Simulation summary

According to r2SCAN, CoFe7 (Im-3m) has a maximum magnetic moment on an individual atom of 2.82 μB, a μ_0M_s of 2.55 T, a spin polarization ratio at the Fermi energy (absolute value) of 64 % and a FM stabilisation energy against the most favourable competing order of 174 meV per magnetic atom.
At the HSE06 level, NaLiBe3O4 (C2/m) shows a theoretical smallest direct gap of 6.82 eV.
According to r2SCAN, from the Fermi surface, Ru2Si (Pnma) has a mean plasma energy ħω_p of 3.62 eV.
According to HSE06, In2Mg29Te32 (P-42m) has a theoretical band gap of 1.8 eV.
According to HSE06, Ni5Sb4O15 (P-3) has a maximum magnetic moment on an individual atom of 1.72 μB, a μ_0M_s of 0.00 T and a FM stabilisation energy against the most favourable competing order of -8 meV per magnetic atom.
According to r2SCAN+rVV10, the SnGe9(112) surface (I-4) has a surface energy σ of 1.2 J/m2.
According to HSE06, AlInP2 (I-42d) has a theoretical smallest direct gap of 2.34 eV and a theoretical band gap with SOC of 2.32 eV. Measurements on In0.5Al0.5P (zincblende random alloy, F-43m) find a smallest direct gap of 2.6 eV (film, low-temperature optical absorption).
According to a learned potential, harmonic, on a structure that the potential relaxed and DFT didn't, Cs6Rb3Al3H4F14 (Immm) has a minimum optical mode frequency at Γ from a machine-learning force field (MLFF, imaginary modes negative) of 50 cm⁻¹, a highest Γ-point phonon frequency without LO-TO splitting (machine-learning potential) of 1536 cm⁻¹, a minimum phonon frequency over cell-doubling q-points with a machine-learned interatomic potential (negative values denote imaginary frequencies) of 31 cm⁻¹, a wavenumber of the largest imaginary mode from a machine-learned force field (written as negative, 0 if absent) of 0 cm⁻¹, a maximum phonon frequency (machine-learning potential) of 1536 cm⁻¹ and a mean phonon frequency ⟨ω⟩ (MLIP) of 318 cm⁻¹.
According to r2SCAN+rVV10, BiCa3I3 (P21/m) has a bulk modulus B0 of 21 GPa.
According to HSE06, TaHfScO6 (Pbcn) has a V/N of 12 Å³ per atom.
According to r2SCAN, LiSrBiMoO6 (P21/m) has an electron polaron level below the CBM of 2.27 eV, a stabilization energy due to electron self-trapping of 1.04 eV and a self-trapping energy EST of an electron polaron on a metal or metalloid atom of 1.04 eV.
At the the study of a defect (r2SCAN+rVV10, against HSE06's band edges, with one trapped carrier's self-interaction removed) level, a zirconium atom occupying an aluminum lattice site (Zr_Al) in AlAsO4 (P2/c) shows a defect formation energy E_f (EF at midgap, most favorable chemical potentials) of 1.48 eV.
At the r2SCAN level, Pt2Ir6B8IBr2 (P-1) shows an elastic modulus (E) of 59 GPa.
According to G0W0 with spin-orbit coupling, Zr15Hf4ScLiO39 (P1) has a theoretical band gap of 2.7 eV.
At the r2SCAN level, CuPS (Pnma) shows an elongation of the equilibrium crystal shape of 1.07, a degree of flatness of the equilibrium particle shape of 1.1, a dominant facet family's share of the equilibrium crystal shape (ECS) area of 37 %, an area-averaged γ of the equilibrium crystal shape (ECS) of 0.51 J/m2, an E_f of a 5 nm nanoparticle of -0.224 eV per atom and an equilibrium morphology sphericity of 0.89.
According to r2SCAN, ReIr2O6 (P42/mnm) has a V/N of 11 Å³ per atom.
At the r2SCAN+rVV10 level, TaSe2 (P-3) shows an area-averaged γ of the equilibrium crystal shape (ECS) of 0.37 J/m2, a dominant facet family's share of the equilibrium crystal shape (ECS) area of 56 %, a degree of flatness of the equilibrium particle shape of 3.27, an elongation of the equilibrium crystal shape of 1, an equilibrium morphology sphericity of 0.74 and an E_f of a 5 nm nanoparticle of -0.846 eV per atom.
According to r2SCAN, the (010) surface of Ga8Al7PbAs16 (Fmm2) (remark: may be polar) has a surface energy σ of 0.7 J/m2.
According to a search for surface states (r2SCAN+rVV10), Hg4MgS5 (I-4m2) (remark: may differ on a face or cut of like energy; a narrow gap among heavy atoms, without spin-orbit coupling) has a theoretical energy depth to which empty surface states extend into the bandgap of 0.00 eV, a theoretical extent of occupied surface states into the band gap of 0.00 eV and a theoretical total extent of surface states into the band gap of 0.00 eV.
At the r2SCAN+rVV10 level, the Sc2CoSbI2(10-14) surface (P3m1) (spin-paired calculation) (remark: may be polar) shows a surface energy σ of 0.6 J/m2.
According to HSE06, Cr2Ni6O9 (P-31m) has a ΔHf of -1.7 eV per atom.
According to r2SCAN, the CsCl-type MoTa(110) surface has a work function of 4.7 eV.
At the r2SCAN level, Gd2MgHfO6 (P21/m) shows a modulus of rigidity of 84 GPa and an elastic modulus (E) of 215 GPa.
At the r2SCAN+D4 level, SbAs7S6 (Pm) shows a modulus of rigidity of 5 GPa and an elastic modulus (E) of 14 GPa.
According to r2SCAN, CsLiMg3(BF4)8 (P-1) has a mass per unit volume of 2.13 g/cm3, an energy relative to competing phases of 2 meV per atom and a cohesive energy of the solid of 5.16 eV per atom.
At the r2SCAN+rVV10 level, Cs3Rb12GaBF4Br9Cl6 (R3m) shows a V/N of 35 Å³ per atom.
At the r2SCAN level, MgGeS2 (R-3m) shows an ε∞ (r2SCAN) of 9.41.
According to r2SCAN, the Ba4As2Te(211) surface (I-42d) (remark: perhaps lowered by a distortion) has a surface energy σ of 0.5 J/m2.
At the r2SCAN level, the HgRb2H4(021) surface (Cmcm) (remark: perhaps lowered by a distortion) shows a surface energy σ of 0.2 J/m2.
According to r2SCAN, Al4C2SeS (I-4) has a net magnetization of 0.0 μB/atom.
According to r2SCAN, the (01-12) surface of Sr4Ti3Nb2O15 (R-3m) (remark: may be polar) has a surface energy σ of 1.6 J/m2.
According to HSE06, GaInBiLaO6 (Pc) has a net magnetization of 0.0 μB/atom.